HSE06 hybrid DFT predicts that AuCu2Sn (Amm2) has an electronic density of states near the Fermi level (within about 0.2 eV) of 0.220 states/eV per atom.
DFT-LDA predicts that CrB-type vanadium monoboride has an electronic density of states near the Fermi level (within about 0.2 eV) of 0.312 states/eV per atom and a Fermi-surface average of vF of 3.971 10⁵ m/s.
M06-SX gives Al3IrMg2 (R-3m) an electronic density of states near the Fermi level (within about 0.2 eV) of 0.185 states/eV per atom.
DFT-LDA gives hexagonal CoGeMn (+0.8% isotropic strain within the (10-10) plane) an electronic density of states near the Fermi level (within about 0.2 eV) of 0.883 states/eV per atom, an electron spin polarization in an energy window around EF of -26.26 % and a largest local magnetic moment (spin contribution) of 2.781 μB. When CoGeMn (hexagonal Ni2In-type, P63/mmc) is measured, the ordered moment is 2.4 μB (for Mn, NMR).
r2SCAN meta-GGA gives Ge2PTi3Zr3 (P-62m) an electronic density of states near the Fermi level (within about 0.2 eV) of 0.323 states/eV per atom.
GGA-PBEsol predicts that BiTe2Ti (P-6m2) has an electronic density of states near the Fermi level (within about 0.2 eV) of 0.700 states/eV per atom, a Fermi-surface average of vF of 3.912 10⁵ m/s, an electron spin polarization in an energy window around EF of 1.29 %, a Voigt–Reuss–Hill shear modulus of 18.02 GPa, an isotropic Young's modulus in the Voigt–Reuss–Hill (VRH) scheme of 48.71 GPa and an elastic tensor component C11 of 90.20 GPa.
HSE06 hybrid DFT gives HfP2Ta3 (I4mm) an electronic density of states near the Fermi level (within about 0.2 eV) of 0.473 states/eV per atom.
GGA-PBEsol gives Sc2IrSn (P4/mmm) an electronic density of states near the Fermi level (within about 0.2 eV) of 0.573 states/eV per atom, a Voigt–Reuss–Hill shear modulus of 41.34 GPa, an isotropic Young's modulus in the Voigt–Reuss–Hill (VRH) scheme of 109.3 GPa, an elastic tensor component C11 of 189.2 GPa, an elastic tensor component C12 of 50.51 GPa and an elastic tensor component C13 of 77.75 GPa.